First-principles data

With r2SCAN, we obtain for GaAlAsBi in P3m1 (remark: doubtful; metallic, and in good metals electrons carry most of the heat; the lattice part leaves out scattering by electrons, so may be too high) a lattice thermal conductivity parallel to c (300 K) of 5.100 W m⁻¹ K⁻¹.
With GAM, we obtain for intermetallic Y3Zn2In in No. 123 a D(E) averaged from about 0.2 eV below to about 0.2 eV above E_F of 0.864 states/eV per atom.
Calculations on CaY3 in P4/mmm with WC yield a ΔE_f of 0.1 eV/atom.
Calculations on intermetallic Sc2Pd2HgAu in No. 38 with PBEsol yield a D(E) averaged from about 0.2 eV below to about 0.2 eV above E_F of 0.451 states/eV per atom, a modulus of rigidity (Hill average) of 47.04 GPa, a modulus of elasticity (Hill average) of 125.9 GPa, a Poisson's ratio from the Hill-averaged bulk and shear moduli of 0.339, an isotropic aggregate V_P of 4.171 km s⁻¹ and a polycrystalline transverse sound velocity of 2.061 km s⁻¹.
Calculations on ordered Sr1.5Ca0.5Li in No. 123 with PBEsol (remark: without LO-TO splitting) yield a highest Γ-point phonon frequency of 230 cm^-1.
Calculations on CsAgC2 (cesium silver carbide) in No. 123 with LDA yield a ΔE_f of 0.5 eV/atom.
Calculations on TiPtCu2 in I4/mmm with HSE06 yield a D(E) averaged from about 0.2 eV below to about 0.2 eV above E_F of 0.527 states/eV per atom and an average Fermi velocity of 4.097 10⁵ m/s.
With AM05, we obtain for intermetallic RhCu4 in No. 87 a D(E) averaged from about 0.4 eV below to about 0.4 eV above E_F of 0.638 states/eV per atom.
Calculations on ordered Sc0.625Ga0.375N in No. 71 (lattice parameters set to Sc5Al3N8 values) with DD-r²SCANH yield a theoretical band gap E_g of 1.8 eV.
With PBEsol, we obtain for Pt3Zn2Sb in P-3m1 (on the lattice of Rh3Zn2Sb) a D(E) averaged from about 0.2 eV below to about 0.2 eV above E_F of 0.356 states/eV per atom, a directionally averaged bare plasma frequency of 6.240 eV, a basal-plane Drude plasma energy ħω_p of 5.945 eV, a free-carrier plasma energy in the c direction of 6.792 eV, an orientationally averaged ρλ figure of merit of 10.08 10⁻¹⁶ Ω m² and a ρλ perpendicular to the c-axis of 11.22 10⁻¹⁶ Ω m².
Calculations on LuCaPO in No. 166 with r2SCAN yield a ΔE_f of -2.1 eV/atom.
Calculations on In5PAsSb3 in No. 44 (pressure: 1 GPa) with HSE06 yield a theoretical band gap E_g of 0.4 eV.
Calculations on CdHgTe2 in Pmn21 with r²SCANh yield a mixing enthalpy with respect to P42/mnm CdTe and P42/mnm HgTe of 0.749 meV atom⁻¹.
Calculations on ZnMoN2 (zinc molybdenum nitride) in No. 194 (+1.5% (10-10) biaxial strain) with LDA yield an atomic volume of 10 Å^3/atom.
Calculations on intermetallic CaAg2 in No. 74 (-1.5% (010) biaxial strain) with MACE-MPA-0 (machine-learned potential) yield an atomic volume of 24 Å^3/atom. In experiments on unstrained CaAg2 (Imma), the volume is 23.05 Å³/atom (diffraction).
Calculations on β-BeO with HSE06+BSE yield a binding energy of the lowest Q = 0 exciton of 0.749 eV, a lowest bright exciton energy of 8.503 eV and a BSE refractive index at 589 nm of 1.741. When BeO (hexagonal, P63mc) is measured, the refractive index is 1.72 (at 589 nm). When BeO (wurtzite, P63mc) is measured, the exciton binding energy is 175 meV, or 0.175 eV.
Calculations on CsNaTeBr4Cl2 in No. 5 with HSE12 yield a theoretical minimum direct band gap of 3.798 eV, a modulus of rigidity (Hill average) of 3.06 GPa, a modulus of elasticity (Hill average) of 8.22 GPa, a Poisson's ratio from the Hill-averaged bulk and shear moduli of 0.341, an isotropic aggregate V_P of 2.033 km s⁻¹ and a polycrystalline transverse sound velocity of 0.998 km s⁻¹.
With HSE06, we obtain for intermetallic Mg3YCu4 in No. 123 (remark: doubtful: it includes the strain energy of another functional's geometry) a ΔE_f of -0.1 eV/atom.
Calculations on ScCoZn in Imma with HSE06 yield a D(E) averaged from about 0.2 eV below to about 0.2 eV above E_F of 0.366 states/eV per atom, a modulus of rigidity (Hill average) of 49.32 GPa, a modulus of elasticity (Hill average) of 130.0 GPa, a Poisson's ratio from the Hill-averaged bulk and shear moduli of 0.318, an isotropic aggregate V_P of 5.402 km s⁻¹ and a polycrystalline transverse sound velocity of 2.789 km s⁻¹.
With r²SCAN+D3(BJ), we obtain for WSTe in No. 164 (+2.4% (0001) biaxial strain) a theoretical minimum direct band gap of 1.327 eV.
With LDA, we obtain for GaB2N2P in I-4m2 (remark: doubtful) an electron effective mass m* of 0.41 m₀.
Calculations on YSc2InN4 (yttrium scandium indium nitride) in No. 47 with TASK yield a theoretical band gap E_g of 1.4 eV.
Calculations on InAl3N2As2 in No. 8 with r2SCAN yield a D(E) averaged from about 0.2 eV below to about 0.2 eV above E_F of 0.088 states/eV per atom.
Calculations on intermetallic Pt3Al in No. 140 with HSE06 yield a D(E) averaged from about 0.4 eV below to about 0.4 eV above E_F of 0.389 states/eV per atom.
Calculations on NaYRuH6 (sodium yttrium ruthenium hydride) in No. 216 (-2.4% (111) biaxial strain) with vdW-DF3-opt2 yield a theoretical band gap E_g of 2.5 eV.
Calculations on Rb4OCl2 in No. 139 with SevenNet-l3i5 (machine-learned potential) yield a ΔE_f of -1.5 eV/atom.
With PET-MAD-S 1.6+D3(BJ) (machine-learned potential), we obtain for Zn4S2SeTe in No. 6 (remark: without LO-TO splitting) a highest Γ-point phonon frequency of 313 cm^-1.
With r²SCAN-L, we obtain for Cd3HgSb4As4 in No. 160 (+4.5% biaxial strain parallel to (0001), zero out-of-plane strain) a D(E) averaged from about 0.4 eV below to about 0.4 eV above E_F of 0.290 states/eV per atom and an average in-plane stress (tensile positive) of 2.465 GPa.
Calculations on SnC7 (tin carbide) in No. 215 with PBEsol yield an electron effective mass m* of 0.48 m₀.
Calculations on KLiSO4 in No. 216 with rMGGAC yield an electron effective mass m* of 0.67 m₀.
With PBEsol, we obtain for Co3Ni in Pm-3m (at 3 GPa) a D(E) averaged from about 0.2 eV below to about 0.2 eV above E_F of 1.076 states/eV per atom, an average Fermi velocity of 2.925 10⁵ m/s, a spin polarization ratio near the Fermi energy of -71.93 % and a maximum local spin moment of 1.640 μ_B.
Calculations on HfTiGe2O8 in No. 47 with HSE06 yield a theoretical band gap E_g of 2.9 eV.